Computed values

Fe2PtNi (Pmmm) by DFT-LDA -> net moment 1.5 μB per atom
cesium triiodide(001) surface (Pnma), d<sub>slab</sub> = 15.7 Å by DFT (PBE) -> ionization potential 6.1 eV
BiBr3 (C2/m) by DFT-LDA (remark: doubtful: it includes the strain energy of another functional's geometry) -> energy of formation -1.0 eV per atom [measured: BiBr3 (P21/c): formation enthalpy = -276.1 kJ/mol (298 K)]
ordered LiMg<sub>0.75</sub>Cd<sub>0.25</sub> (R-3m) by DFT (PBEsol) -> density of states within about 0.4 eV of the Fermi level 0.376 states/eV per atom
NbMoS<sub>4</sub> (P-6m2), neutral vacancy on the Mo sublattice, 24-atom supercell, elemental reference states by PBE+D3(BJ) -> defect formation energy 6.8 eV
ScAl<sub>5</sub>N<sub>6</sub> (R3), C-for-N substitution (site 4 of 4), 1 out of 12 by DFT (r2SCAN) -> net spin moment of the cell 1 μB, largest spin moment on one atom 0.273 μB
potassium iodide, thin film exposing the (001) face, ~10 Å thick, outermost K replaced by Na by r2SCAN+D4 -> electron affinity 2.2 eV
Ge<sub>4</sub>S<sub>2</sub>SeTe (Pm), 2D form, 1L by DFT-LDA (remark: doubtful) -> ionization potential 4.2 eV
ordered W<sub>0.5</sub>Mo<sub>0.5</sub>O<sub>3</sub> (Pmc2<sub>1</sub>), 2D form, 2 ML by rVV10 (remark: doubtful) -> electron affinity 7.0 eV
Ti2CS (P63/mmc), neutral C interstitial, 32-atom cell, from the pure elements by SevenNet-l3i5 (machine-learned potential) -> defect formation energy 2.7 eV
ordered Hf<sub>1.5</sub>Zr<sub>1.5</sub>N<sub>2</sub> (Cm) by LAK -> density of states within about 0.4 eV of the Fermi level 0.500 states/eV per atom
In<sub>3</sub>BiAlSb<sub>3</sub> (R3m), Zn-for-Al substitution, 1 out of 4 by DFT (PBE) -> lattice constant a 4.633 Å, lattice constant c 45.87 Å, mean distance from the doped site to its 4 nearest neighbours 2.726 Å, change in volume per atom -0.514 %
titanium disulfide, 2D form by DFT (PBEsol) -> density of states within about 0.4 eV of the Fermi level 0.176 states/eV per atom
TiTaW<sub>2</sub> (Cmm2) by DFT (PBE) -> density of states within about 0.2 eV of the Fermi level 1.175 states/eV per atom, mean Fermi velocity 3.465 10⁵ m/s, shear modulus (Hill average) 69.92 GPa, Young's modulus (Hill average) 189.0 GPa, Poisson's ratio (Hill average) 0.351, longitudinal speed of sound in a polycrystal 4.542 km/s
Ti<sub>3</sub>Co<sub>3</sub>GeSi<sub>2</sub> (P-62m) by WC -> theoretical band gap 0.0 eV
niobium gallium carbide(10-10) surface (P6<sub>3</sub>/mmc), d<sub>slab</sub> = 8.0 Å by MACE-MPA-0 (machine-learned potential) -> surface energy 2.3 J/m²
Mn<sub>3</sub>S<sub>2</sub>Se(010) surface (Immm), d<sub>slab</sub> = 7.3 Å by revPBE -> work function 3.6 eV
ordered Hf<sub>0.5</sub>Ti<sub>0.5</sub>S<sub>2</sub> (P2/m), 2D form, 1L by PBE+D3(BJ) -> ionization potential 6.0 eV
vanadium disulfide (P4<sub>2</sub>/mnm) by DFT (PBE) (remark: doubtful: it includes the strain energy of another functional's geometry) -> energy of formation -0.7 eV per atom
CuZn (R-3m) by DFT (r2SCAN) -> volume 13 Å³ per atom [measured: CuZn (Pm-3m): volume = 12.77 Å³/atom (diffraction)]
MoSi4C5 (P3m1), Ga substituting for Si (site 4 of 4), 1 in 16 by DFT (PBEsol) -> density of states within about 0.4 eV of the Fermi level 0.164 states/eV per atom
ZnCdGe<sub>2</sub>As<sub>4</sub> (I-4) by hybrid DFT (HSE06) (remark: doubtful: it includes the strain energy of another functional's geometry) -> energy of mixing from CdGeAs2 and ZnGeAs2 in the I-42d structure 9.061 meV/atom
rock-salt potassium hydride by DFT (PBEsol) -> longitudinal speed of sound in a polycrystal 4.423 km/s, transverse speed of sound in a polycrystal 2.711 km/s, elastic Debye temperature 317.9 K
CdInAlO4 (R3m), (11-20) surface, 5.0 Å film by PBE+D3 -> electron affinity 4.7 eV